| formula | symmetry | case | functional | remark | result | observed |
|---|---|---|---|---|---|---|
| CrBr3 | - | ultrathin sheet, in-plane strain: +1%, biaxial | PBEsol | - | net moment 0.75 μB/atom | - |
| Heusler SnRh2Mn | - | - | r²SCAN+rVV10 | - | density of states within about 0.2 eV of the Fermi level 0.292 states/eV per atom; mean Fermi velocity 6.254 10⁵ m/s; spin polarisation near the Fermi level 59.55 %; largest spin moment on one atom 3.999 μB | - |
| SnPbSeTe | P4/mmm, no. 123 | (001) plane strained biaxially by -3% | PBEsol | - | lattice constant a 4.272 Å; lattice constant c 6.215 Å; density 7.795 g/cm³; mean distance to the nearest neighbour 3.021 Å; shortest distance from Sn to its first shell of neighbours 3.021 Å; longest distance from Sn to its first shell of neighbours 3.107 Å | - |
| Al2SeS | - | sheet, on the lattice of Ga2SeS | PBEsol | doubtful | ionization energy 5.98 eV | - |
| TiTaS2Se2 | C2/m, no. 12 | - | MACE-MPA-0 (machine-learned potential) | doubtful: it includes the strain energy of another functional's geometry | energy of formation -1.05 eV/atom | - |
| ZrCoSi2 | Pmn21, no. 31 | - | MACE-MPA-0 (machine-learned potential) | - | lowest optical phonon at the zone centre (negative if imaginary) 39.70 cm⁻¹ | - |
| Ga2NSb | P3m1 | - | PET-MAD-S 1.6 (machine-learned potential) | - | energy of formation -0.11 eV/atom | - |
| Mn4InLiO10 | Pm, no. 6 | - | PBE+U | - | largest spin moment on one atom 3.820 μB | - |
| Sn4S3Se | Cmmm, no. 65 | (001) plane strained biaxially by +0.75% | PBEsol | - | calculated band gap 0.00 eV | SnS0.75Se0.25 (alloy, orthorhombic, Pnma): smallest direct gap = 1.2 eV (film, UV-Vis transmission) |
| RuSrO3 | Imma, no. 74 | - | MACE-MPA-0 (machine-learned potential) | - | energy of formation -1.92 eV/atom | - |
| SnHfTe2Se2 | C2, no. 5 | - | PW91 | - | calculated band gap 0.43 eV | - |
| FeNiLuO4 | R3m, no. 160 | (0001) plane strained biaxially by +3.6% | PET-OMat-S (machine-learned potential) | - | volume 12.7 Å³/atom | - |
| B2 RuSc | - | - | PBE | - | bulk modulus 142 GPa | - |
| antiperovskite InCo3N | - | - | PBE | - | energy of formation -0.05 eV/atom | - |
| NbTaLi2O6 | R-3, no. 148 | strained +3% in shear between [11-20] and [1-100] | PBE | doubtful | hole mass (harmonic mean over directions) 1.792 m_e | - |
| Zn3MgO4 | P3m1, no. 156 | (11-20) plane strained biaxially by -2.4% | PBEsol | - | mean electron mass 0.20 m_e | - |